{"formula": "tetragonal Mo₂Ni₂W", "sg": "I4mm, no. 107", "case": "-0.8% uniaxial strain along [001]", "xc": "DFT (r2SCAN)", "lattice constant a [Å]": 3.135, "lattice constant c [Å]": 13.82, "density [g/cm³]": 12.06, "mean distance to the nearest neighbour [Å]": 2.545, "shortest distance from Ni to its first shell of neighbours [Å]": 2.501, "longest distance from Ni to its first shell of neighbours [Å]": 3.135}
{"formula": "hexagonal Ni₃W", "sg": "P6₃/mmc, no. 194", "xc": "DFT (r2SCAN)", "lattice constant a [Å]": 5.038, "lattice constant c [Å]": 4.241, "density [g/cm³]": 12.82, "mean distance to the nearest neighbour [Å]": 2.511, "shortest distance from Ni to its first shell of neighbours [Å]": 2.509, "longest distance from Ni to its first shell of neighbours [Å]": 2.575}
{"formula": "rhombohedral AsCdCs₂K₂P", "sg": "R3m, no. 160", "xc": "hybrid DFT (HSE06)", "lattice constant a [Å]": 5.915, "lattice constant c [Å]": 29.68, "density [g/cm³]": 3.115, "mean distance to the nearest neighbour [Å]": 3.088}
{"formula": "SrCaMg4O6", "sg": "C2/m", "case": "+1.5% biaxial strain in the (001) plane", "xc": "hybrid DFT (HSE06)", "lattice constant a [Å]": 5.342, "lattice constant b [Å]": 10.65, "lattice constant c [Å]": 5.222, "density [g/cm³]": 3.679, "mean distance to the nearest neighbour [Å]": 2.118, "shortest distance from Ca to its first shell of neighbours [Å]": 2.611}
{"formula": "orthorhombic FeSe₃U", "sg": "Cmcm, no. 63", "xc": "DFT (PBEsol)", "lattice constant a [Å]": 3.813, "lattice constant b [Å]": 10.61, "lattice constant c [Å]": 9.030, "density [g/cm³]": 9.652, "mean distance to the nearest neighbour [Å]": 2.501}
{"formula": "orthorhombic Al₄Mn₂NiPd", "sg": "Pmmm, no. 47", "case": "+4.5% biaxial strain in the (001) plane", "xc": "DFT (PBEsol)", "lattice constant a [Å]": 2.944, "lattice constant b [Å]": 6.692, "lattice constant c [Å]": 10.95, "density [g/cm³]": 5.896, "mean distance to the nearest neighbour [Å]": 2.583, "shortest distance from Mn to its first shell of neighbours [Å]": 2.599}
{"formula": "Pb7S5SeTe", "sg": "R3m", "xc": "DFT (r2SCAN)", "lattice constant a [Å]": 4.301, "lattice constant c [Å]": 73.68, "density [g/cm³]": 7.669, "mean distance to the nearest neighbour [Å]": 3.020}
{"formula": "orthorhombic CuMoNbTi", "sg": "Pmmm, no. 47", "case": "+1.5% biaxial strain in the (001) plane", "xc": "DFT (r2SCAN)", "lattice constant a [Å]": 3.282, "lattice constant b [Å]": 6.056, "lattice constant c [Å]": 12.68, "density [g/cm³]": 7.913, "mean distance to the nearest neighbour [Å]": 2.723, "shortest distance from Ti to its first shell of neighbours [Å]": 2.693}
{"formula": "LiNi5", "sg": "R32", "case": "spins ferromagnetic", "xc": "DFT (PBEsol)", "lattice constant a [Å]": 4.247, "lattice constant c [Å]": 11.96, "density [g/cm³]": 8.010, "mean distance to the nearest neighbour [Å]": 2.431}
{"formula": "rhombohedral K₄P₂Pt", "sg": "R-3m, no. 166", "xc": "DFT (r2SCAN)", "lattice constant a [Å]": 5.542, "lattice constant c [Å]": 26.59, "density [g/cm³]": 2.912, "mean distance to the nearest neighbour [Å]": 2.868}
{"formula": "trigonal O₈SiSrV₂", "sg": "P-3m1, no. 164", "xc": "DFT (r2SCAN)", "remark": "doubtful: the cell's symmetry or starting geometry may have kept it from a lower structure", "lattice constant a [Å]": 5.296}
{"formula": "trigonal Ag₄CuIn₃", "sg": "P3m1, no. 156", "case": "-0.8% biaxial strain in the (11-20) plane", "xc": "DFT (r2SCAN)", "lattice constant a [Å]": 3.096, "lattice constant c [Å]": 18.04, "density [g/cm³]": 9.232, "mean distance to the nearest neighbour [Å]": 2.826, "shortest distance from Cu to its first shell of neighbours [Å]": 2.657, "longest distance from Cu to its first shell of neighbours [Å]": 2.715}
{"formula": "monoclinic C₁₀H₆O₆", "sg": "C2/c, no. 15", "xc": "r2SCAN+D3(BJ)", "lattice constant a [Å]": 12.92, "lattice constant b [Å]": 6.675, "density [g/cm³]": 1.711, "mean distance to the nearest neighbour [Å]": 1.172, "β of the conventional cell [°]": 96.78, "longest distance from O to its first shell of neighbours [Å]": 1.365, "lab value": "a = 13.226, b = 6.747, c = 10.358 Å (296 K, X-ray diffraction, on the paper's own axes)"}
{"formula": "C2H5N11O2", "sg": "P-1", "case": "at 4.5 GPa", "xc": "HSE06+D3", "lattice constant a [Å]": 6.670, "lattice constant b [Å]": 6.947, "lattice constant c [Å]": 8.360, "density [g/cm³]": 2.027, "mean distance to the nearest neighbour [Å]": 1.187, "shortest distance from N to its first shell of neighbours [Å]": 1.026, "lab value": "C2H5N11O2 (P-1): a = 7.108, b = 7.304, c = 8.78 Å (single crystal, 153 K, single-crystal X-ray diffraction, on the paper's own axes)"}
{"formula": "Zn2Si2PSb2As", "sg": "P1", "case": "P1 order with 67% unlike pairs", "xc": "hybrid DFT (HSE06)", "lattice constant a [Å]": 5.809, "lattice constant b [Å]": 5.787, "lattice constant c [Å]": 7.027, "density [g/cm³]": 4.714, "mean distance to the nearest neighbour [Å]": 2.389}
{"formula": "monoclinic Au₆PdTi", "sg": "C2/m, no. 12", "case": "+1% uniaxial strain along [100]", "xc": "DFT (r2SCAN)", "lattice constant a [Å]": 9.080, "lattice constant b [Å]": 4.064, "lattice constant c [Å]": 8.299, "density [g/cm³]": 16.38, "mean distance to the nearest neighbour [Å]": 2.840, "shortest distance from Ti to its first shell of neighbours [Å]": 2.844}